DFT results

We ran r2SCAN on tetragonal NdHO (P4/nmm) (remark: 4f levels left out) and found that its calculated band gap is 2.35 eV.
When TaV(PO4)3 (R3c) is calculated with r²SCAN+U, the calculated band gap is 1.00 eV.
We ran r2SCAN on trigonal KLiTiF₆ (P312) and found that its calculated band gap is 5.64 eV.
We ran r2SCAN on monoclinic MgZn₂Se₃ (Cc) and found that its calculated band gap is 2.31 eV.
When tetragonal Cd₃BeS₄ (I-42m) is calculated with r2SCAN, the calculated band gap is 2.15 eV.
When CoInTeO6 (P312) is calculated with r²SCAN+U, the calculated band gap is 2.28 eV.
We ran r2SCAN on monoclinic Ca₂TeO₅ (C2/c) and found that its calculated band gap is 3.12 eV.
When C40 TiSi₂ (P6₂22) is calculated with r2SCAN, the calculated band gap is 0.00 eV. Experiment gives TiSi2 (ε) a band gap of 0 eV (metallic, no gap).
When monoclinic MgCd₂O₃ (Cc) is calculated with r2SCAN, the calculated band gap is 1.05 eV.
When tetragonal CsMnP (P4/nmm) is calculated with r²SCAN+rVV10, the calculated band gap is 0.89 eV.
When UCo (I213) is calculated with r2SCAN, the calculated band gap is 0.00 eV.
We ran r2SCAN on tetragonal W₅Ge₃ (I4/mcm) and found that its calculated band gap is 0.00 eV.
We ran r2SCAN on orthorhombic BaAuSeF (Cmme) and found that its calculated band gap is 1.99 eV.
We ran r²SCAN+rVV10 on tetragonal Ag₄TiSe₄ (I-42m) and found that its calculated band gap is 1.29 eV.
We ran r2SCAN on monoclinic Pb₂WO₅ (C2/m) and found that its calculated band gap is 3.36 eV. In the lab, Pb2WO5 (C2/m) shows an optical gap of 3.9 eV (at an unstated temperature, by ultraviolet and visible reflectance, on a powder).
We ran r2SCAN on beta-Y₂NCl₃ and found that its calculated band gap is 2.37 eV.
When orthorhombic Sr₆Ti₃MoO₁₄ (Pmm2) is calculated with r²SCAN+U, the calculated band gap is 0.00 eV.
When rhombohedral Sc₂GeSe (R-3m) is calculated with r2SCAN, the calculated band gap is 0.00 eV.
We ran r²SCAN+rVV10 on Al2TeSe4 (I4/m) and found that its calculated band gap is 1.69 eV.
We ran r2SCAN on LaAu2(SO4)4 (C2/m) and found that its calculated band gap is 0.85 eV.
We ran r²SCAN+rVV10 on W2MoS6 (P-6m2) and found that its calculated band gap is 1.05 eV.
When cubic (NH₄)₂NaGaF₆ (Fm-3m) is calculated with r2SCAN, the calculated band gap is 6.97 eV.
When pyrite-type PdSe₂ is calculated with r2SCAN, the calculated band gap is 0.00 eV. Measurements on PdSe2 (layered pentagonal, Pbca) find a band gap of 0.49 eV (300 K, photoconductor spectral response).
When orthorhombic Ba₃ThSe₇ (Imm2) is calculated with r²SCAN+rVV10, the calculated band gap is 1.18 eV.
We ran r2SCAN on orthorhombic SrAu₂(SO₄)₄ (Fddd) and found that its calculated band gap is 2.21 eV.
When rhombohedral ordered In₀.₅Ga₀.₅F₃ (R-3) is calculated with r2SCAN, the calculated band gap is 5.53 eV.
We ran r2SCAN on Ca3(BO3)As (P63/mmc) and found that its calculated band gap is 2.85 eV.
We ran r2SCAN on monoclinic Ti₇P₄ (C2/m) and found that its calculated band gap is 0.00 eV.
We ran r²SCAN+U on triclinic Cu₂Fe₅(PO₄)₆ (P-1) and found that its calculated band gap is 0.57 eV.
When monoclinic Ba₂CaAl₂As₄ (C2/m) is calculated with r²SCAN+rVV10, the calculated band gap is 0.57 eV.
When tetragonal Rb₃Mn₂Br₇ (I4/mmm) is calculated with r²SCAN+U+rVV10, the calculated band gap is 3.86 eV.
When cubic Na₃PSe₄ (I-43m) is calculated with r2SCAN, the calculated band gap is 1.53 eV.